Task: estimate the SevenNet-0 (machine-learned potential) result for Cd2MgS8Zn5 (space group P3m1, No. 156).
Answer: shear modulus (Hill average) 23.46 GPa, Young's modulus (Hill average) 62.45 GPa, elastic constant C11 94.22 GPa, elastic constant C12 47.71 GPa, elastic constant C13 40.31 GPa and elastic constant C33 109.5 GPa

Q: What does MACE-MPA-0 (machine-learned potential) give for AgCoGe4Ni2 (space group Pm, No. 6)?
A: The shear modulus (Hill average) is 39.37 GPa, the Young's modulus (Hill average) is 105.0 GPa, the Poisson's ratio (Hill average) is 0.334, the longitudinal speed of sound in a polycrystal is 4.425 km/s, the transverse speed of sound in a polycrystal is 2.211 km/s and the elastic Debye temperature is 300.7 K.

Q: What does MACE-MPA-0 (machine-learned potential) give for Al3GaO8Zn2 (space group R-3m, No. 166)?
A: The shear modulus (Hill average) is 90.42 GPa, the Young's modulus (Hill average) is 233.1 GPa, the elastic constant C11 is 325.5 GPa, the elastic constant C12 is 121.3 GPa, the elastic constant C13 is 102.7 GPa and the elastic constant C33 is 353.4 GPa.

Task: estimate the PET-OMat-S (machine-learned potential) result for MnNiTe4Zn2 (space group Pmm2, No. 25).
Answer: shear modulus (Hill average) 11.45 GPa and Young's modulus (Hill average) 31.67 GPa

Task: estimate the SevenNet-l3i5 (machine-learned potential) result for Ge8Mo2NiTi (space group Pm, No. 6).
Answer: shear modulus (Hill average) 30.96 GPa, Young's modulus (Hill average) 85.23 GPa, Poisson's ratio (Hill average) 0.376, longitudinal speed of sound in a polycrystal 4.587 km/s, transverse speed of sound in a polycrystal 2.042 km/s and elastic Debye temperature 270.0 K

Q: What does rigid-ion Morse (force field) give for MgZnO2 (space group R-3m)?
A: The shear modulus (Hill average) is 106.8 GPa, the Young's modulus (Hill average) is 267.1 GPa and the energy relative to the Pmn21 structure is -95.07 meV/atom.

Task: estimate the PET-OMat-S (machine-learned potential) result for NbScSi4 (space group I4/mmm, No. 139).
Answer: shear modulus (Hill average) 69.92 GPa and Young's modulus (Hill average) 172.8 GPa

Task: estimate the LDA result for MoTe4W (space group P-6m2, No. 187).
Answer: shear modulus (Hill average) 38.58 GPa, Young's modulus (Hill average) 90.38 GPa, elastic constant C11 146.8 GPa, elastic constant C12 30.79 GPa and elastic constant C13 14.22 GPa

Task: estimate the PBE+D3(BJ) result for RbF (space group F-43m).
Answer: shear modulus (Hill average) 2.69 GPa, Young's modulus (Hill average) 7.70 GPa, energy relative to the rocksalt structure 110.7 meV/atom and Poisson's ratio (Hill average) 0.432
Experimentally, RbF (Fm-3m) has a Poisson's ratio of 0.276 (298.15 K). Experimentally, RbF (NaCl structure, Fm-3m) has a Young's modulus of 33.35 GPa (polycrystal, 298 K, Voigt-Reuss-Hill average of single-crystal constants, from single-crystal elastic constants). Experimentally, RbF (rock salt, Fm-3m) has a shear modulus of 12.84 GPa (295 K, Hill average of single-crystal constants, ultrasonic pulse).

Task: estimate the EAM (force field) result for Fe2NiPd (space group P3m1, No. 156).
Answer: shear modulus (Hill average) 41.21 GPa, Young's modulus (Hill average) 112.0 GPa, elastic constant C11 200.9 GPa, elastic constant C12 131.3 GPa, elastic constant C13 76.90 GPa and elastic constant C33 217.4 GPa

Task: estimate the PET-OMat-S (machine-learned potential) result for Mg4O8SiTi (space group P3m1, No. 156).
Answer: shear modulus (Hill average) 49.84 GPa, Young's modulus (Hill average) 129.2 GPa, elastic constant C11 144.1 GPa, elastic constant C12 75.63 GPa, elastic constant C13 61.04 GPa and elastic constant C33 299.7 GPa

Q: What does PBEsol give for GaIn2P3 (space group I-4m2, No. 119)?
A: The shear modulus (Hill average) is 37.05 GPa, the Young's modulus (Hill average) is 94.77 GPa, the elastic constant C11 is 128.0 GPa, the elastic constant C12 is 30.33 GPa and the elastic constant C13 is 55.19 GPa.

Task: estimate the SevenNet-l3i5 (machine-learned potential) result for NbO6SnSr2 (space group P4/mmm, No. 123).
Answer: shear modulus (Hill average) 72.68 GPa, Young's modulus (Hill average) 187.3 GPa, elastic constant C11 298.4 GPa, elastic constant C12 68.81 GPa, elastic constant C13 83.36 GPa and elastic constant C33 263.0 GPa

Q: What does LDA give for LiPd7 (space group Fm-3m, No. 225)?
A: The shear modulus (Hill average) is 63.16 GPa, the Young's modulus (Hill average) is 171.3 GPa, the elastic constant C11 is 250.8 GPa, the elastic constant C12 is 172.1 GPa, the elastic constant C44 is 86.74 GPa and the Poisson's ratio (Hill average) is 0.356.

Q: What does PET-OMAD-S (machine-learned potential) give for N8Nb4Ta3Zr (space group P3m1, No. 156)?
A: The shear modulus (Hill average) is 166.1 GPa, the Young's modulus (Hill average) is 418.8 GPa, the elastic constant C11 is 500.1 GPa, the elastic constant C12 is 190.2 GPa, the elastic constant C13 is 182.5 GPa and the elastic constant C33 is 513.0 GPa.

Q: What does revPBE+D3 give for wurtzite CdSe?
A: The shear modulus (Hill average) is 10.70 GPa, the Young's modulus (Hill average) is 29.99 GPa, the elastic constant C11 is 65.22 GPa, the elastic constant C12 is 46.60 GPa and the elastic constant C13 is 40.34 GPa.
Measurements on CdSe (P63mc) find a shear modulus of 15.3 GPa, a Young's modulus of 42 GPa, a C11 of 74.9 GPa (wurtzite, single crystal, 298 K, adiabatic), a C12 of 45.2 GPa (hexagonal, single crystal, constant electric field) and a C13 of 39.26 GPa (wurtzite, single crystal, 298 K, adiabatic).